First-principles data

fluorite-type AuAl₂, at p = 3 GPa by DFT-PBEsol → length of lattice vector a 5.952 angstrom, mass per unit volume 7.904 g/cm3, average nearest-neighbor distance 2.577 angstrom, shortest Au nearest-neighbour distance 2.577 angstrom, d_max from Au to its first coordination shell 2.577 angstrom, relative change in volume ΔV/V0 -2.441 %; vs expt.: AuAl2 (fcc, Fm-3m) at ambient pressure: density 7.71 g/cm³ (X-ray density from lattice constant); AuAl2 (fluorite, Fm-3m) at ambient pressure: a = 6.012 Å
MoSi2-type TaNi₂ by DFT-PBE → length of lattice vector a 3.173 angstrom, lattice parameter c 7.899 angstrom, mass per unit volume 12.46 g/cm3, average nearest-neighbor distance 2.599 angstrom, shortest Ni nearest-neighbour distance 2.599 angstrom, d_max from Ni to its first coordination shell 2.638 angstrom; vs expt.: a = 3.154, c = 7.905 Å (diffraction)
Heusler AuCuZn₂ [Fm3̄m, no. 225], -2% uniaxial deformation along [111] by DFT-PBE → length of lattice vector a 6.149 angstrom, mass per unit volume 11.18 g/cm3, average nearest-neighbor distance 2.606 angstrom, shortest Au nearest-neighbour distance 2.634 angstrom, d_max from Au to its first coordination shell 2.672 angstrom; vs expt.: unstrained AuCuZn2 (Cu2MnAl type, Fm-3m): a = 6.112 Å
WMoS₃Se [P3m1, no. 156] by PBE+D3(BJ) → length of lattice vector a 3.181 angstrom, lattice parameter c 12.28 angstrom, mass per unit volume 7.018 g/cm3, average nearest-neighbor distance 2.425 angstrom, shortest S nearest-neighbour distance 2.398 angstrom, d_max from S to its first coordination shell 2.414 angstrom
Ca2HfZrO6 [P4/mmm] by DFT-PBE → length of lattice vector a 4.125 angstrom, lattice parameter c 8.251 angstrom, mass per unit volume 5.274 g/cm3, average nearest-neighbor distance 2.230 angstrom
KAg7Mn2O6 [C2/m] by PBE+U → length of lattice vector a 12.58 angstrom, cell length b 3.602 angstrom, lattice parameter c 11.12 angstrom, β (conventional cell) 94.70 deg
KMgLuH₆ [P3m1, no. 156] by DFT-PBEsol → length of lattice vector a 5.269 angstrom, lattice parameter c 3.741 angstrom, mass per unit volume 4.512 g/cm3, average nearest-neighbor distance 2.010 angstrom
MnFePt₆ [P4/mmm, no. 123] by DFT-PBEsol → length of lattice vector a 3.864 angstrom, lattice parameter c 7.735 angstrom, mass per unit volume 18.42 g/cm3, average nearest-neighbor distance 2.722 angstrom, shortest Pt nearest-neighbour distance 2.719 angstrom, d_max from Pt to its first coordination shell 2.749 angstrom
ordered Mg₀.₅Zn₀.₅O [C2, no. 5], +0.75% uniaxial deformation along [010] by DFT-PBEsol → length of lattice vector a 4.559 angstrom, cell length b 13.71 angstrom, lattice parameter c 4.559 angstrom, mass per unit volume 4.255 g/cm3, average nearest-neighbor distance 1.970 angstrom, shortest Mg nearest-neighbour distance 1.965 angstrom
Mg₃CdZn₂O₆ [P3m1, no. 156], +1% uniaxial deformation along [112̄0] by DFT-PBE → length of lattice vector a 3.342 angstrom, lattice parameter c 16.06 angstrom, mass per unit volume 4.375 g/cm3, average nearest-neighbor distance 2.011 angstrom, shortest Cd nearest-neighbour distance 2.162 angstrom, d_max from Cd to its first coordination shell 2.268 angstrom
KSrCO₃F [P6̄m2, no. 187] by DFT-PBE → length of lattice vector a 5.327 angstrom, lattice parameter c 4.766 angstrom, mass per unit volume 2.916 g/cm3, average nearest-neighbor distance 1.850 angstrom; vs expt.: a = 5.26, c = 4.696 Å
LiScFe₂O₄ [P4/mmm, no. 123] by DFT-PBE → length of lattice vector a 3.759 angstrom, lattice parameter c 5.793 angstrom, mass per unit volume 4.615 g/cm3, average nearest-neighbor distance 2.004 angstrom, shortest Fe nearest-neighbour distance 1.881 angstrom, d_max from Fe to its first coordination shell 1.881 angstrom
Ca2CrO4 [I4/mmm], -1.5% biaxial strain in the (001) plane by DFT-PBE → length of lattice vector a 3.659 angstrom, lattice parameter c 12.20 angstrom, mass per unit volume 3.987 g/cm3, average nearest-neighbor distance 2.009 angstrom, shortest Ca nearest-neighbour distance 2.288 angstrom, d_max from Ca to its first coordination shell 2.288 angstrom
SnSiGeO₆ [P1, no. 1], biaxially strained by +0.8% in the (010) plane by DFT-PBEsol → length of lattice vector a 4.933 angstrom, cell length b 5.161 angstrom, lattice parameter c 5.818 angstrom, mass per unit volume 4.008 g/cm3, average nearest-neighbor distance 1.707 angstrom, shortest Sn nearest-neighbour distance 1.943 angstrom
CoNiAl₃ [R3m, no. 160], biaxially strained by -2% in the (0001) plane by DFT-PBEsol → length of lattice vector a 2.673 angstrom, lattice parameter c 31.61 angstrom, mass per unit volume 5.058 g/cm3, average nearest-neighbor distance 2.491 angstrom, shortest Co nearest-neighbour distance 2.447 angstrom, d_max from Co to its first coordination shell 2.673 angstrom
Mo₂N [I4₁/amd, no. 141], biaxially strained by -1% in the (001) plane by DFT-r2SCAN → length of lattice vector a 4.220 angstrom, lattice parameter c 8.019 angstrom, mass per unit volume 9.577 g/cm3, average nearest-neighbor distance 2.102 angstrom, shortest N nearest-neighbour distance 2.102 angstrom, d_max from N to its first coordination shell 2.112 angstrom; vs expt.: unstrained Mo2N (tetragonal, I41/amd): a = 4.2, c = 8.01 Å; unstrained Mo2N (β, tetragonal, I41/amd): density 9.3 g/cm³
DyMn₆GaGe₅ [P6̄m2, no. 187] by DFT-PBE → length of lattice vector a 5.160 angstrom, lattice parameter c 8.210 angstrom
ordered Sn₀.₃₇₅Ge₀.₆₂₅ [P3m1, no. 156], +1.5% uniaxial deformation along [112̄0] by DFT-PBEsol → length of lattice vector a 4.224 angstrom, lattice parameter c 13.98 angstrom, mass per unit volume 5.472 g/cm3, average nearest-neighbor distance 2.573 angstrom, shortest Ge nearest-neighbour distance 2.500 angstrom, d_max from Ge to its first coordination shell 2.645 angstrom
MnFe₂Ni₂ [P4/mmm, no. 123] by DFT-PBE (remark: doubtful) → length of lattice vector a 2.499 angstrom, lattice parameter c 17.98 angstrom, mass per unit volume 8.399 g/cm3, average nearest-neighbor distance 2.499 angstrom, shortest Ni nearest-neighbour distance 2.499 angstrom, d_max from Ni to its first coordination shell 2.528 angstrom
EuHoFeGe₂ [C2/m, no. 12] by PBE+U → length of lattice vector a 10.82 angstrom, cell length b 4.268 angstrom, lattice parameter c 10.84 angstrom, β (conventional cell) 119.1 deg
LiC [Immm], +1% biaxial strain in the (001) plane by DFT-PBE → length of lattice vector a 3.665 angstrom, cell length b 4.878 angstrom, lattice parameter c 5.352 angstrom, mass per unit volume 1.315 g/cm3, average nearest-neighbor distance 1.736 angstrom, shortest C nearest-neighbour distance 1.259 angstrom; vs expt.: LiC (Immm): a = 3.656, b = 4.834, c = 5.442 Å (single crystal, powder X-ray diffraction, on the paper's own axes); unstrained LiC (orthorhombic, Immm): density 1.31 g/cm³ (X-ray)
TaNb3C3 [R3m], +1.5% biaxial strain in the (0001) plane by DFT-PBE → length of lattice vector a 3.187 angstrom, lattice parameter c 30.46 angstrom, mass per unit volume 9.220 g/cm3, average nearest-neighbor distance 2.212 angstrom, shortest Ta nearest-neighbour distance 2.157 angstrom, d_max from Ta to its first coordination shell 2.157 angstrom
ordered Mg₀.₆Zn₀.₄O [R3̄m, no. 166], +1.5% uniaxial deformation along [0001] by DFT-PBE → length of lattice vector a 3.021 angstrom, lattice parameter c 37.66 angstrom, mass per unit volume 4.749 g/cm3, average nearest-neighbor distance 2.140 angstrom, shortest Mg nearest-neighbour distance 2.122 angstrom, d_max from Mg to its first coordination shell 2.141 angstrom
alpha-CsCl [Pm3̄m, no. 221] by DFT-PBEsol → length of lattice vector a 4.066 angstrom, mass per unit volume 4.160 g/cm3, average nearest-neighbor distance 3.521 angstrom; vs expt.: a = 4.118 Å (CsCl type), density 3.99 g/cm³ (CsCl structure, 295 K)
Cs4Rb2Mn2O5 [C2/m] by PBE+U → length of lattice vector a 7.359 angstrom, cell length b 12.69 angstrom, lattice parameter c 7.344 angstrom, β (conventional cell) 91.00 deg
TaSiCSn [Pmm2, no. 25], at p = 5 GPa by DFT-PBE → length of lattice vector a 2.962 angstrom, cell length b 3.029 angstrom, lattice parameter c 7.314 angstrom, mass per unit volume 8.600 g/cm3, average nearest-neighbor distance 2.129 angstrom, shortest Ta nearest-neighbour distance 2.676 angstrom
KLi₆BiO₆ [R3̄m, no. 166], +1.5% uniaxial deformation along [11̄00] by DFT-PBE → length of lattice vector a 8.601 angstrom, lattice parameter c 7.363 angstrom, mass per unit volume 4.118 g/cm3, average nearest-neighbor distance 2.061 angstrom, shortest O nearest-neighbour distance 1.964 angstrom, d_max from O to its first coordination shell 2.170 angstrom; vs expt.: unstrained KLi6BiO6 (R-3m): a = 8.416, c = 7.294 Å (293 K, diffraction)
NaLiNi2O4 [C2/m], +2% biaxial strain in the (001) plane by DFT-PBE → length of lattice vector a 10.27 angstrom, cell length b 2.891 angstrom, mass per unit volume 4.526 g/cm3, average nearest-neighbor distance 2.017 angstrom, shortest Li nearest-neighbour distance 2.237 angstrom, d_max from Li to its first coordination shell 2.265 angstrom
Sr₂FeVO₆ [P4/mmm, no. 123], at p = 4 GPa by DFT-PBEsol → length of lattice vector a 3.787 angstrom, lattice parameter c 7.533 angstrom, mass per unit volume 5.810 g/cm3, average nearest-neighbor distance 2.024 angstrom, shortest V nearest-neighbour distance 1.841 angstrom, d_max from V to its first coordination shell 1.894 angstrom
GdZnTl [P6₃/mmc, no. 194] by DFT-PBEsol → length of lattice vector a 4.678 angstrom, lattice parameter c 7.142 angstrom, mass per unit volume 10.48 g/cm3, average nearest-neighbor distance 2.880 angstrom, shortest Tl nearest-neighbour distance 2.701 angstrom, d_max from Tl to its first coordination shell 2.701 angstrom
Ag₅CuGaSn [Pmm2, no. 25], at p = 5 GPa by DFT-PBE → length of lattice vector a 4.613 angstrom, cell length b 5.844 angstrom, lattice parameter c 4.997 angstrom, mass per unit volume 9.755 g/cm3, average nearest-neighbor distance 2.798 angstrom, shortest Ag nearest-neighbour distance 2.765 angstrom
Rb4Cr5O12 [P1] by PBE+U → length of lattice vector a 5.686 angstrom, cell length b 5.702 angstrom, lattice parameter c 11.40 angstrom